DFT results

Calculations on Ta$_{2}$LiKO$_{6}$ in R32, rhombohedral with HSE06@PBE yield a computed E$_{g}$^dir of 4.382 eV.
With r2SCAN+SOC, we obtain for rhombohedral Sb in R$\bar{3}$m, rhombohedral (under an applied pressure of 4 GPa) a computed energy gap of 0.00 eV. When Sb (amorphous) at ambient pressure is measured, the band gap is 0.1 eV.
With GGA-PBEsol, we obtain for omeiite (OsAs$_{2}$) (ε$_{biax}$ = +1.5% in the (010) plane) a lowest optical phonon frequency at Γ (imaginary shown as negative) of 128.1 cm⁻¹.
Calculations on SnS2 in Fd-3m with MACE-MPA-0 (machine-learned potential) yield an atomic volume of 23.8 Å3/atom.
With MACE-MPA-0 (machine-learned potential), we obtain for NbTaNa$_{2}$O$_{6}$ in R3, rhombohedral an atomic volume of 13.4 Å3/atom.
Calculations on YAlO$_{3}$ in P3m1, trigonal (under biaxial strain of +2% in the (0001) plane, other dimensions fixed) with GGA-PBE yield a total energy per atom referenced to zero strain of 10.25 meV per atom and an average in-plane stress (tensile positive) of 6.454 GPa.
Calculations on Ge$_{3}$Sn$_{3}$N$_{8}$ in Pm, monoclinic with MACE-MPA-0 (machine-learned potential) (remark: without LO-TO splitting) yield a top zone-centre optical mode of 783 cm⁻¹.
With GGA-PBE, we obtain for BaLiB$_{3}$S$_{6}$ in Cc, monoclinic a shortest B–X distance (X in the first shell) of 1.781 Å and a longest B–neighbour distance in the first coordination sphere of 1.835 Å.
With GGA-PBE, we obtain for Co$_{3}$RuSi$_{4}$ in R3, rhombohedral (ε$_{biax}$ = +1% in the (0001) plane) a strain component in the direction normal to (0001) of -0.777 %.
Calculations on Sn$_{2}$CGe in P3m1, trigonal (uniaxial strain ∥ [0001]: -1%) with GGA-PBE yield a unit cell dimension a of 3.962 Å, a lattice parameter c of 6.645 Å, a volumetric mass density of 5.918 g/cm³, a ⟨d$_{NN}$⟩ of 2.344 Å, a shortest Ge–X distance (X in the first shell) of 2.565 Å and a longest Ge–neighbour distance in the first coordination sphere of 2.668 Å.
With r²SCAN, we obtain for a sheet of ZrSn3S8 a unit cell dimension a of 3.670 Å, a cell parameter along the b axis of 12.79 Å, a ⟨d$_{NN}$⟩ of 2.567 Å, a thickness excluding van der Waals radii of 2.978 Å, a shortest Zr–X distance (X in the first shell) of 2.566 Å and a longest Zr–neighbour distance in the first coordination sphere of 2.618 Å.
With RPBE, we obtain for MoWV$_{2}$S$_{8}$ in P$\bar{6}$m2, hexagonal (ε$_{biax}$ = -1.5% in the (0001) plane) an average DOS within approximately ±0.4 eV of the Fermi level of 0.287 states/eV per atom, a DOS spin polarization near E$_{F}$ of -16.11 % and a maximum local spin moment of 0.668 Bohr magnetons.
Calculations on KSrVO4 in P212121 with PBE+U yield a unit cell dimension a of 5.941 Å, a cell parameter along the b axis of 7.567 Å and a lattice parameter c of 10.09 Å. In experiments on KSrVO4 (P212121), a = 5.865, b = 7.491, c = 10.021 Å (diffraction, on the paper's own axes).
Calculations on Al$_{5}$Ni$_{2}$Rh$_{5}$Ti$_{2}$ in P4mm, tetragonal with rev-vdW-DF2 (remark: doubtful: it includes the strain energy of another functional's geometry) yield an E$_{f}$ of -0.86 eV per atom.
Calculations on cubic perovskite MgCsF$_{3}$ (uniaxial strain ∥ [111]: +1.5%) with GGA-PBE yield an atomic volume of 15.6 Å3/atom.
Calculations on ReMoSe$_{4}$ in Cm, monoclinic with PBE+D3(BJ) yield an average Se-site bond length (3 nearest neighbors) of 2.533 Å.